Calculated properties

r²SCAN predicts that monoclinic Sr7W4O19 (space group No. 5) has a formation energy per atom of -2.95 eV/atom.
r²SCAN+rVV10 predicts that hexagonal Sc2SbTe (space group No. 194) has a volume per atom of 25.2 Å³ per atom.
r²SCAN+rVV10 gives hexagonal PdAs (space group No. 194) a ρ of 8.74 g cm⁻³, an energy above the lowest-energy combination of other phases of 74 meV/atom, a cohesive energy of 4.05 eV/atom and a N(E_F) of 0.42 per eV per atom.
r²SCAN gives YTc3B2 (space group P6/mmm) a maximum local magnetic moment of 0.56 μ_B, a saturation magnetic polarisation J_s of 0.00 T, an absolute spin polarisation at the Fermi level of 0.0 % and an energetic preference for ferromagnetism over the lowest-lying alternative ordering of -22 meV per magnetic atom.
r²SCAN+rVV10 gives Rb2Cu2SiSe4 (space group C222) a ρ of 4.63 g cm⁻³, an energy above the lowest-energy combination of other phases of 55 meV/atom and a cohesive energy of 3.60 eV/atom.
the learned potential PET-MAD (at r²SCAN's structures) predicts that cubic PbPdTe (space group No. 198) has an E_f (MLIP) of -0.427 eV/atom, a ML-potential energy difference with respect to the mixture or the alternative candidate of 17 meV/atom and a MLIP pressure at the DFT cell of 0.4 GPa.
PBEsol, from the Fermi surface gives rhombohedral NaMo6S8 (space group No. 148) a mean free-carrier plasma frequency ω_pl of 1.85 eV.
strained cells' stresses (r²SCAN) predicts that hexagonal SrAgP (space group No. 194) has a longitudinal elastic stiffness given to AMSET of 115 GPa.
HSE06 gives monoclinic CsNaPO3F (space group No. 11) a theoretical energy band gap of 6.25 eV.
PBEsol with the coupling to phonons predicts that rhombohedral Ti2CO (space group No. 166) has a Sommerfeld constant γ of 5.46 mJ/(mol K²).
r²SCAN gives hexagonal YCuH2 (space group No. 187) a formation energy per atom of -0.21 eV/atom.
r²SCAN's bands with HSE06's correction to the gap (with spin-orbit coupling) gives PtI2 (space group P21/c) (temperature: 300, carriers: electrons, doping: 19) a theoretical band gap with SOC of 1.46 eV.
r²SCAN gives Ca2ZnAl2Si (space group P-6m2) a ρ of 2.75 g cm⁻³, an energy above the lowest-energy combination of other phases of 114 meV/atom, a cohesive energy of 3.25 eV/atom and a N(E_F) of 0.50 per eV per atom.
PBEsol gives tetragonal LiGa2Al (space group No. 123) a ρ_ph(300 K) along the most conductive axis of 5.77 uOhm cm, an electrical resistivity anisotropy ratio (max/min) of 1.05, a resistivity due to phonon scattering at 77 K, calculated with Ziman's formula of 0.92 uOhm cm, a phonon-limited (1/ρ)(dρ/dT) at room temperature of 0.37 % per K, a Drude transport lifetime τ_tr at room temperature of 8.9 fs and a PBEsol plasma energy of 9.68 eV.
the Bethe-Salpeter equation (on r²SCAN's bands, from G0W0's gap) gives KNO3 (space group R3m) a theoretical excitation energy of the lowest bright exciton (using the G0W0 quasiparticle gap) of 6.68 eV.
at 0 K, r²SCAN predicts that monoclinic CsAu(OH)2 (space group No. 5) has a maximum r_ij^S of 1.74 pm/V, a maximum n³r (clamped) of 7.9 pm/V and a clamped n³r/ε in the optimal direction (ε parallel to the applied field) of 1.33 pm/V.
r²SCAN+rVV10 gives orthorhombic K2MoSe4 (space group No. 62) a ρ of 3.82 g cm⁻³, an energy above the lowest-energy combination of other phases of 8 meV/atom and a cohesive energy of 3.61 eV/atom.
r²SCAN gives cubic LaDyAl4 (space group No. 216) an α²F-weighted log-average phonon energy from r2SCAN of 16.0 meV, a clean-limit London penetration depth (r2SCAN) of 77 nm, a superconducting coherence length in the clean limit of 17 nm, a spread of SC gap Δ(k) over the FS, r2SCAN of 11 % and a r2SCAN product λ⟨ω²⟩ of EPC constant and mean square phonon frequency of 429 meV².
r²SCAN, from the optical spectrum gives trigonal Sc2C (space group No. 164) a free-carrier plasma frequency ω_p of 2.68 eV.
When Sr2GeSe4 (Ama2) is measured, the band gap is 2.0 eV (optical). HSE06 gives gamma-Sr2GeSe4 a theoretical energy band gap of 2.70 eV.
r²SCAN predicts that LaCdSnSb (space group P4/nmm) has a magnetic moment per atom of 0.00 Bohr magnetons per atom.
r²SCAN+rVV10 gives orthorhombic CrTe2I (space group No. 63) an effective hole mass m_h* along the direction of largest mass of 1.13 m_e, a VB1–VB2 splitting at the VBM of 0.34 eV, a minimum energy separation to the next conduction band for states near the CBM of 0.92 eV and a minimum splitting between the top two valence bands near the VBM of 0.24 eV.
r²SCAN+rVV10 gives monoclinic SrThTe4 (space group No. 4) a magnetic moment per atom of 0.00 Bohr magnetons per atom.
r²SCAN+rVV10, averaged at 300 K gives tetragonal PbGaI5 (space group No. 85) an avg. m_h* of 0.44 m_e.